Calculated properties

## Li₂B₄O₇ in No. 110
BLYP results
lattice constant a: 9.614 Å
lattice constant c: 11.169 Å
expt.: a = 9.477 Å

## NaCrSi₂O₆ in No. 15
r2SCAN+D3 results
isotropic shear modulus: 81.2 GPa
isotropic Young's modulus: 203 GPa
isotropic Poisson's ratio: 0.250
elastic constant C11: 239 GPa
elastic constant C12: 95.0 GPa
elastic constant C13: 61.8 GPa

## α-MnSO₄
r2SCAN+rVV10 results
volume: 11.8 Å³/atom
expt.: volume = 12.09 Å³/atom (diffraction)

## ICl in No. 14
BEEF-vdW results
lattice constant a: 12.659 Å
lattice constant b: 4.822 Å
lattice constant c: 12.025 Å
cell angle β: 114.45 degrees